DFT results

Within PET-OMat-S (machine-learned potential), Ag2CdGeSe3Te (Cm) is found to have a cell volume per atom of 29 Å3/atom.

Within PBEsol, Sr₂GeO₄ (Fddd) is found to have a cell volume per atom of 16 Å3/atom.

SrAl₂Po₄ (I422) was studied in PET-MAD-S 1.6 (machine-learned potential), where its cell volume per atom equals 36 Å3/atom.

Within PBEsol, Zr₂Ti₂CrN₅ (I4/mmm) is found to have a cell volume per atom of 10 Å3/atom.

Within r2SCAN, Ti₃CuAl₂ (P2/m) is found to have a cell volume per atom of 15 Å3/atom.

SrInP (Pnma) was studied in LDA, where its cell volume per atom equals 26 Å3/atom.

Within PET-OMat-S (machine-learned potential), CaMn₂C₂ (Fddd) is found to have a cell volume per atom of 12 Å3/atom.

Hf3TiNi2Si4 (Amm2) was studied in MS-B86bl, where its cell volume per atom equals 15 Å3/atom.

Ag3In (Pmmn) was studied in PBEsol, where its cell volume per atom equals 18 Å3/atom. Measurements on Ag3In (Pm-3m) find a volume of 17.79 Å³/atom (diffraction).

Within SG4, CaZn₂Al₂ (I4/mmm) is found to have a cell volume per atom of 19 Å3/atom.

Within r²SCAN+SOC, Mo₄BSi (P4/mcc) is found to have a cell volume per atom of 13 Å3/atom.

In₃GaSb₄ (Pm-3m) was studied in SevenNet-0 (machine-learned potential), where its cell volume per atom equals 28 Å3/atom.

Within r²SCAN+D3(BJ), ScSbS₃ (P2₁/m) is found to have a cell volume per atom of 23 Å3/atom.

Within LDA, BaAuIn₂Ge (I4mm) is found to have a cell volume per atom of 24 Å3/atom.

Tl₂SeCl₂Br₄ (I4/m) was studied in MACE-MPA-0 (machine-learned potential), where its cell volume per atom equals 33 Å3/atom.

Within PBEsol, InGaAl₄Sb₄As₂ (Cm) is found to have a cell volume per atom of 28 Å3/atom.

Ni6AuAg3Sn2 (P3m1) was studied in N12, where its cell volume per atom equals 16 Å3/atom.

Cs2KRbIn4O4 (P1) was studied in PBEsol, where its cell volume per atom equals 25 Å3/atom.

Within PBEsol, In₂AlN₂P (Imm2) is found to have a cell volume per atom of 14 Å3/atom.

Within r2SCAN, BaPdZn₂ (Cmcm) is found to have a cell volume per atom of 23 Å3/atom.

Within PET-OMat-S (machine-learned potential), Ni2AgIn2 (P3m1) is found to have a cell volume per atom of 18 Å3/atom.

Within PBEsol, Sn₄SeSTe₂ (Pm) is found to have a cell volume per atom of 28 Å3/atom.

RbBiF₆ (R-3) was studied in r2SCAN, where its cell volume per atom equals 17 Å3/atom. When it is measured, the volume is 16.93 Å³/atom (diffraction).

Zr₂S (P-3m1) was studied in r²SCAN+D3(BJ), where its cell volume per atom equals 20 Å3/atom.

Ta2ReMn (Pmma) was studied in HSE06, where its cell volume per atom equals 15 Å3/atom.

Within PET-MAD-S 1.6 (machine-learned potential), TaRuSi (Pnma) is found to have a cell volume per atom of 15 Å3/atom.

HfW3Pd4Si4 (Pm) was studied in HSE06, where its cell volume per atom equals 15 Å3/atom.

Within PBEsol, GaMoO₄F (P4/nmm) is found to have a cell volume per atom of 13 Å3/atom.

Within PET-OMAD-S (machine-learned potential), AuCu2InSn4 (P-3m1) is found to have a cell volume per atom of 22 Å3/atom.

Within HSE06, AgAuInAlTe4 (C2) is found to have a cell volume per atom of 32 Å3/atom.

ErIr₂Si₂ (I4/mmm) was studied in r2SCAN, where its cell volume per atom equals 16 Å3/atom.

Co₂Pd (P-62m) was studied in r2SCAN, where its cell volume per atom equals 12 Å3/atom.